First-principles data

With revPBE, we obtain for NaBr [Pm-3m] a volume per atom of 27.4 A^3/atom. Experiment gives NaBr (Fm-3m) a volume of 26.65 Å³/atom (305 K, diffraction).
Calculations on ScAlN2 [P4/mmm] (at 9 GPa) with GW (G0W0@PBE) yield a computed energy band gap of 1.66 eV.
With SevenNet-l3i5 (machine-learned potential), we obtain for Ba3Zr2HfO9 [P-3m1] a c44 of 99.09 GPa, a VRH Poisson's ratio of 0.249, an aggregate compressional wave velocity VP of 6.405 km/s, a S-wave velocity of the polycrystalline material of 3.703 km/s and an elastic-constant Debye temperature TD of 493.8 K.
With r²SCAN, we obtain for SnSi7 [Pmm2] (on the lattice of GeSi7) a min. optical phonon freq. at Γ (imag. as negative) of 76.82 1/cm.
Calculations on B2 TiRu [Pm-3m] with r²SCAN yield a ΔEf of -0.85 eV/atom. Experiment gives it a formation enthalpy of -154 kJ/mol (by calorimetry).
With r2SCAN+D3(BJ), we obtain for PbSr2O4 [Pbam] a computed energy band gap of 1.85 eV. When it is measured, the optical gap is 1.75 eV (roughly, at room temperature, by diffuse reflectance, on a powder).
Calculations on L10 CoNi [P4/mmm] with PBEsol yield a volume per atom of 10.4 A^3/atom.
Calculations on Sn4Ni3Au [Pmma] (in the AuCu3Sn4 lattice) with vdW-DF-cx yield a D(E) averaged from about 0.4 eV below to about 0.4 eV above EF of 0.558 states/eV per atom.
With PW91, we obtain for In7Pt3 [Im-3m] (remark: doubtful: it includes the strain energy of another functional's geometry) a ΔEf of -0.39 eV/atom.
With PBEsol, we obtain for NiPtFe2 [Pmmm] (under biaxial strain of -0.8% in the (010) plane) a D(E) averaged from about 0.2 eV below to about 0.2 eV above EF of 0.636 states/eV per atom, a mean carrier speed at the Fermi energy of 3.993 10⁵ m/s, a spin polarization near the Fermi level of -37.29 %, a highest spin magnetic moment among all atomic sites of 2.657 Bohr magnetons, an energy relative to the unstrained structure of 1.633 meV per atom and a mean in-plane normal stress in the tension-positive convention of -2.781 GPa.
With GW (G0W0@PBE), we obtain for tetragonal BaTiO3 [P4mm] a computed direct band gap of 3.706 eV. In the lab, it shows a smallest direct gap of 3.05 eV (tetragonal, single crystal, 298 K, from k^2 extrapolation, optical absorption edge).
With MACE-MPA-0 (machine-learned potential), we obtain for Co3RhSi4 [R3] a ΔEf of -0.65 eV/atom.
Calculations on ReSTe [R3m] (under biaxial strain of -1% in the (0001) plane) with r2SCAN+rVV10 yield a D(E) averaged from about 0.2 eV below to about 0.2 eV above EF of 0.750 states/eV per atom and a mean carrier speed at the Fermi energy of 3.161 10⁵ m/s.
Calculations on CuPbOF [P4/nmm] with revPBE yield a ΔEf of -1.07 eV/atom.
Calculations on SnCoCu2Te4 [C2] with TPSS yield a magnetic moment per atom of 0.00 μ_B/atom.
Calculations on SnCdBr6 [R3] with PBE0@PBE yield a computed direct band gap of 3.679 eV.